Task: estimate the PBEsol result for a FeCo₃Pd₃(010) slab in Imm2, no. 44 (thickness t = 3.5 Å).
Answer: total magnetic moment per atom 1.4 μB/atom

Q: What does HSE06 give for a neutral Zn-on-Cd antisite (site 1 of 3) in Mg2Cd3Zn3S8 in Pm (32-atom cell, from the pure elements) (remark: doubtful: it includes the strain energy of another functional's geometry)?
A: The ΔEf is -0.4 eV.

In the lab, Na2H4BO4Cl (P4/nmm) shows a volume of 10.64 Å³/atom (diffraction).
Q: What does mBEEF give for Na2H4BO4Cl in P4/nmm?
A: The volume is 10 Å3/atom.

Task: estimate the PET-MAD-S 1.6 (machine-learned potential) result for Ta₇MoSi₄ in C2, no. 5 (middle impurity pair).
Answer: defect pairing energy (negative when pairing is favourable) -0.023 eV

Task: estimate the vdW-DF-cx result for the (10-11) surface of Fe3Ge2 in R-3m (16.7 Å film).
Answer: near-Fermi-level density of states (DOS, window half-width ≈ 0.2 eV) 0.668 states/eV per atom, spin polarization near the Fermi level -26.73 % and largest single-site spin moment (m_max) 2.236 μB

Q: What does optB86b-vdW give for the neutral point defect Mg_In (4-fold site) in MgSnIn₄Se₈ in R3m, no. 160 (28 atoms per supercell, pure elements as reference) (remark: doubtful: it includes the strain energy of another functional's geometry)?
A: The ΔEf is -1.7 eV.

Task: estimate the r²SCAN result for the neutral point defect V_N (site 4 of 4) in TiW₄CN₄ in Amm2, no. 38 (50 atoms per supercell, pure elements as reference).
Answer: ΔEf 3.8 eV

Task: estimate the HSE06 result for the neutral point defect Hf_Zr (site 1 of 2) in Hf₂Zr₂MoC₅ in R3m, no. 160 (30 atoms per supercell, pure elements as reference) (remark: doubtful: it includes the strain energy of another functional's geometry).
Answer: ΔEf -0.2 eV

Q: What does HSE06+D3(BJ) give for a sheet of Mo₃VSe₇Te in Cm, no. 8 (1 monolayer)?
A: The theoretical band gap Eg is 0.0 eV.

Task: estimate the r²SCAN result for a TaNbPd(100) slab in P4/nmm, no. 129 (thickness t = 8.2 Å).
Answer: avg. NN distance rNN 2.677 Å, slab thickness between the outermost nuclei 6.485 Å and shortest interatomic distance 2.621 Å

Q: What does HSE06 give for the neutral point defect Pd_Mg in MgPd₅Ga in P4/mmm, no. 123 (supercell of 28 atoms)?
A: The near-Fermi-level density of states (DOS, window half-width ≈ 0.4 eV) is 0.328 states/eV per atom.

Q: What does r²SCAN give for a sheet of MgB₂F₈ in C2/m, no. 12 (1 monolayer)?
A: The VBM depth below vacuum is 11.2 eV.

Q: What does r2SCAN+D3(BJ) give for Cs₂PdSe₂ in Pbam, no. 55?
A: The me* is 0.78 m₀.

Task: estimate the r2SCAN+SOC result for a Zr₂PtSi₂(100) slab in Immm, no. 71 (thickness t = 7.6 Å).
Answer: electron work function 4.1 eV

Task: estimate the r²SCAN result for Sr₄RhAg in C2/c, no. 15.
Answer: lattice constant a 9.975 Å, b-axis lattice constant 14.60 Å, unit cell dimension c 7.003 Å, ρ 4.386 g cm⁻³, avg. NN distance rNN 3.149 Å and β angle of the conventional unit cell 123.5 degrees

Q: What does PBEsol give for Nb₄ZnSi in P4/mcc, no. 124?
A: The near-Fermi-level density of states (DOS, window half-width ≈ 0.4 eV) is 0.712 states/eV per atom.